Computed values

NiAuAgIn2 (space group P3m1)
functional: MACE-MPA-0 (machine-learned potential)
volume per atom: 20 Å³ per atom

LaIr3Pt2 (space group P6/mmm)
functional: optB88-vdW
volume per atom: 18 Å³ per atom

ordered LuTe0.5S0.5 (space group R-3m)
functional: MS0
volume per atom: 23 Å³ per atom

B2 RuHf (space group Pm-3m)
functional: r2SCAN
volume per atom: 17 Å³ per atom
experiment: volume 16.90 Å³/atom (diffraction)

In2AlN3 (space group P3m1), -1% biaxial strain in the (0001) plane
functional: PBEsol
volume per atom: 14 Å³ per atom

laitakarite (Bi4Se3) (space group R-3m), ε_[1-100] = -4.5%, uniaxial
functional: rVV10
volume per atom: 32 Å³ per atom
experiment: unstrained Bi4Se3 (R-3m): volume 30.08 Å³/atom (diffraction)

PbTi2SnO6 (space group Amm2), +1.2% (001) biaxial strain
functional: r2SCAN
volume per atom: 13 Å³ per atom

ordered In0.75Ga0.25Te0.5Se0.25S0.25 (space group Cm)
functional: HSE06+D3(BJ)
volume per atom: 30 Å³ per atom

ordered TiS2Br1.5Cl0.5 (space group P1)
functional: r2SCAN+D3(BJ)
volume per atom: 23 Å³ per atom

Au2Mg3 (space group R-3m)
functional: r2SCAN
volume per atom: 20 Å³ per atom

CuZn2Ga (space group Pmm2)
functional: optB88-vdW
volume per atom: 15 Å³ per atom

YTiSe (space group P4/nmm)
functional: MACE-MPA-0 (machine-learned potential)
volume per atom: 23 Å³ per atom

ScPdP (space group P-62m)
functional: HSE06
volume per atom: 16 Å³ per atom

AgNiGaAl (space group P4mm)
functional: LDA
volume per atom: 13 Å³ per atom

ordered SbP0.75As1.25Al (space group Cm)
functional: r2SCAN
volume per atom: 27 Å³ per atom

MgTi2O4 (space group Fd-3m), +1% (110) biaxial strain
functional: r2SCAN
volume per atom: 11 Å³ per atom

LiNbO3-type ZnSnO3 (space group R3c), ε_[0001] = +2.25%, uniaxial
functional: PBEsol+D3(BJ)
volume per atom: 11 Å³ per atom

cubic antiperovskite Mg3NSb, under 10 GPa pressure
functional: LDA
volume per atom: 14 Å³ per atom

BeCdHg2Te4 (space group I-4)
functional: TPSSh
volume per atom: 32 Å³ per atom

ordered LiIn0.5Ga0.5S2 (space group I-4), under 8 GPa pressure
functional: PBEsol
volume per atom: 18 Å³ per atom

Lu3C2 (space group P-3m1)
functional: r2SCAN
volume per atom: 19 Å³ per atom

YLu3Sb2Te2 (space group Cm)
functional: HSE06
volume per atom: 28 Å³ per atom

HfGe2 (space group Cmcm), ε_[001] = +1%, uniaxial
functional: r2SCAN
volume per atom: 18 Å³ per atom
experiment: unstrained HfGe2 (Cmcm): volume 18.03 Å³/atom (diffraction)

CoFeO3 (space group R3c)
functional: HSE06
volume per atom: 9 Å³ per atom

NiWS4 (space group P2/c)
functional: r2SCAN
volume per atom: 17 Å³ per atom

CuS (space group Fm-3m)
functional: PET-MAD-S 1.6 (machine-learned potential)
volume per atom: 14 Å³ per atom
experiment: CuS (P63/mmc): volume 16.96 Å³/atom (295 K, diffraction)

Be2CdZn2Te5 (space group I-4m2)
functional: HSEsol
volume per atom: 27 Å³ per atom

MgCdZn2Se2S2 (space group C2), -1.5% biaxial strain in the (001) plane
functional: MACE-MPA-0 (machine-learned potential)
volume per atom: 24 Å³ per atom

In4N3P (space group P3m1)
functional: MS1
volume per atom: 18 Å³ per atom

ordered AlAs0.25Sb0.75 (space group P-4m2)
functional: PBEsol
volume per atom: 28 Å³ per atom

Bi3SbP4S4 (space group P1)
functional: PET-MAD-S 1.6+D3(BJ) (machine-learned potential)
volume per atom: 27 Å³ per atom

CaF2-type NiSi2, +1% (001) biaxial strain
functional: r2SCAN+rVV10
volume per atom: 13 Å³ per atom
experiment: unstrained NiSi2 (Fm-3m): volume 13.17 Å³/atom (diffraction)